Calculations on SnGePb4 (Cm) with r2SCAN+D3(BJ) yield a calculated bandgap energy of 0.00 eV.

In experiments on C8H5ClN4 (P-1) at ambient pressure, the volume is 11.48 Å³/atom (187 K, diffraction). With r2SCAN+D3(BJ)-ATM, we obtain for C$_{8}$H$_{5}$ClN$_{4}$ (P$\bar{1}$) (P = 1.5 GPa) a cell volume per atom of 10.0 Å3/atom.

Calculations on monoclinic ZrO$_{2}$ (shear strain of +6.75% between the [100] and [010] directions) with r²SCAN (remark: doubtful) yield a hole effective mass (harmonic mean over directions) of 2.816 m_e.

With RPA@r2SCAN, we obtain for vanadium platinum silicide (VPt$_{4}$Si$_{5}$) (P3m1) a formation energy from the elements of -0.41 eV/atom.

Calculations on the Mg-Y-Ni compound MgY$_{2}$Ni$_{9}$ (R3m) (+0.75% equibiaxial strain in (10$\bar{1}$0)) with GGA-PBEsol yield a D(E) averaged from about 0.4 eV below to about 0.4 eV above E$_{F}$ of 1.028 states/eV per atom, a spin polarisation in the vicinity of the Fermi level of -15.79 %, a maximum local spin moment of 0.215 μB, an energy relative to the unstrained structure of 1.185 meV per atom and an average of the two in-plane principal stresses (tension taken as positive) of 1.821 GPa.

With r²SCAN, we obtain for Zr2InN (P63/mmc) (+1.6% biaxial strain in the (0001) plane, other dimensions held) a mean NN distance of 2.507 Å, a distance from nitrogen to the closest atom in its first coordination shell of 2.292 Å and a longest N bond length in the first coordination shell of 2.292 Å.

Calculations on lutetium zinc platinum oxide (Lu$_{2}$ZnPtO$_{6}$) (C2/m) (using the La$_{2}$ZnPtO$_{6}$ cell parameters) with GGA-PBEsol yield a hole effective mass (harmonic mean over directions) of 1.591 m_e.

Calculations on the Cr-Os compound Cr$_{2}$Os (Fd$\bar{3}$m) with OFR2 yield a cell volume per atom of 11.9 Å3/atom.

Calculations on Hf2VS6 (R-3) (at 3 GPa) with r2SCAN+rVV10 yield a spin polarisation in the vicinity of the Fermi level of 89.65 % and a maximum local spin moment of 1.219 μB.

Calculations on the Co-Ni compound Co$_{3}$Ni (R$\bar{3}$m) with MEAM (force field) yield a lowest optical phonon frequency at Γ (imaginary shown as negative) of 110.7 cm⁻¹.

With EAM (force field), we obtain for the Zr-Mo compound ZrMo$_{3}$ (Fm$\bar{3}$m) a polycrystalline longitudinal sound velocity of 6.192 km/s, a polycrystalline transverse sound velocity of 3.154 km/s and a Debye temperature from elastic wave velocities of 410.2 K.

With GGA-PBEsol, we obtain for scandium cobalt carbide (ScCo$_{2}$C) (P6$_{2}$22) (-1.2% strain applied along the [1$\bar{1}$00] axis) a D(E) averaged from about 0.4 eV below to about 0.4 eV above E$_{F}$ of 0.871 states/eV per atom, an energy relative to the unstrained structure of 1.157 meV per atom and a uniaxial stress (tension positive) of -2.823 GPa.

With r²SCAN, we obtain for calcium copper antimonide (CaCuSb$_{2}$) (P4/nmm) a cell parameter a of 4.360 Å, a c lattice constant of 10.13 Å, a ρ$_{calc}$ of 5.986 g/cm^3 and a mean NN distance of 2.892 Å.

With r2SCAN-L, we obtain for the Cr-Ru-Ir compound CrRu$_{2}$Ir$_{6}$ (C2/m) a D(E) averaged from about 0.2 eV below to about 0.2 eV above E$_{F}$ of 0.947 states/eV per atom.

With HSE06+D3(BJ), we obtain for LuHI$_{2}$ (P6$_{3}$/mmc) (remark: doubtful: it includes the strain energy of another functional's geometry) a formation energy from the elements of -1.55 eV/atom.

Calculations on K$_{3}$Rb$_{2}$AuO$_{2}$Te (P$\bar{4}$m2) with SevenNet-0 (machine-learned potential) yield a formation energy from the elements of -1.09 eV/atom.